Simulation summary

With r²SCAN, we obtain for the cadmium magnesium sulfide Cd4MgS5 (R3m) a calculated smallest direct gap of 1.802 eV.
Calculations on Pb2ZnSnSe4 (R-3m) (on the lattice of Pb2CdSnSe4) with AM05 yield a calculated smallest direct gap of 0.148 eV.
Calculations on calcium zinc oxysulfide (CaZnOS) (P63mc) (-0.75% axial strain in the [11-20] direction) with LDA yield a calculated smallest direct gap of 3.016 eV. Experiment gives unstrained CaZnOS (hexagonal, P63mc) a band gap of 3.7 eV.
Calculations on Zn4SiGeO8 (F-43m) with DD-r²SCANH yield a calculated smallest direct gap of 5.229 eV.
With GGA-PBEsol, we obtain for the magnesium copper aluminum selenide Mg2CuAlSe4 (I-42m) (under biaxial strain of -1.5% in the (100) plane) a calculated smallest direct gap of 1.396 eV.
Calculations on Sc2SbAsO6 (R3m) (under biaxial strain of -0.8% in the (10-10) plane) with DSH yield a calculated smallest direct gap of 6.290 eV.
Calculations on NaTlCaS2 (C2/m) with evGW0@PBEsol yield a calculated smallest direct gap of 3.288 eV.
Calculations on Na2ScO6Cl (R-3) with DD-r²SCANH yield a calculated smallest direct gap of 4.265 eV.
With DD-r²SCANH, we obtain for LiAlSe2O8 (C2/m) a calculated smallest direct gap of 7.453 eV.
With HISS, we obtain for InGa4P3Sb2 (R3m) a calculated smallest direct gap of 0.456 eV and a hole mass (harmonic mean over directions) of 0.183 m_e.
With GGA-PBEsol, we obtain for Sr2SiS4 (Ama2) a calculated smallest direct gap of 3.246 eV. Experiment gives Sr2SiS4 (P21/m) an optical gap of 4.35 eV (roughly, the onset of absorption, at an unstated temperature, by diffuse reflectance, on a powder).
With HSE, we obtain for the sodium copper silver chloride Na2CuAg3Cl6 (C2) (under biaxial strain of -1.2% in the (100) plane) a calculated smallest direct gap of 2.725 eV.
With LDA, we obtain for the sodium scandium silver chloride NaScAg2Cl6 (R3) a calculated smallest direct gap of 2.464 eV.
With HSE06+D3(BJ), we obtain for MgBiSbF12 (P1) (-1.5% biaxial strain in the (001) plane) a calculated smallest direct gap of 5.230 eV, an energy relative to the unstrained cell of 1.133 meV/atom and a mean in-plane stress, positive in tension of -0.890 GPa.
With M05-2X, we obtain for the cesium sodium magnesium arsenide CsNaMg2As2 (P4mm) a calculated smallest direct gap of 3.415 eV.
With GGA-PBEsol, we obtain for RaCd2Sb2 (P-3m1) (on the lattice of RaCd2As2) a calculated smallest direct gap of 0.506 eV.
Calculations on rutile SnO2 (P42/mnm) (+1.6% uniaxial strain along [110], other dimensions held) with HSE yield a calculated smallest direct gap of 2.764 eV, an energy relative to the unstrained cell of 3.883 meV/atom and a uniaxial stress, positive in tension of 6.325 GPa. When unstrained SnO2 (rutile, P42/mnm) is measured, the band gap is 3.8 eV (powder, UV-vis-NIR diffuse reflectance).
With HSE, we obtain for CaCu2SiSe4 (I-42m) a calculated smallest direct gap of 2.452 eV.
With r²SCAN, we obtain for Ga5P3Sb2 (Imm2) a calculated smallest direct gap of 0.612 eV.
With GGA-PBEsol, we obtain for Pb6SSe5 (C2/m) a calculated smallest direct gap of 0.172 eV.
Calculations on the thallium aluminum sulfide TlAlS2 (I-4m2) (using the KAlS2 cell parameters) with HSE yield a calculated smallest direct gap of 3.012 eV.
Calculations on Rb2BiSbO4 (C2) (+3% uniaxial deformation along [100], cell otherwise fixed) with optPBE-vdW yield a calculated smallest direct gap of 2.001 eV.
With HSE, we obtain for MgLiCuSnS4 (I-4) a calculated smallest direct gap of 2.289 eV.
Calculations on Cs3Au2I (Immm) (on the lattice of Cs3Au2Br) with DD-r²SCANH yield a calculated smallest direct gap of 4.324 eV.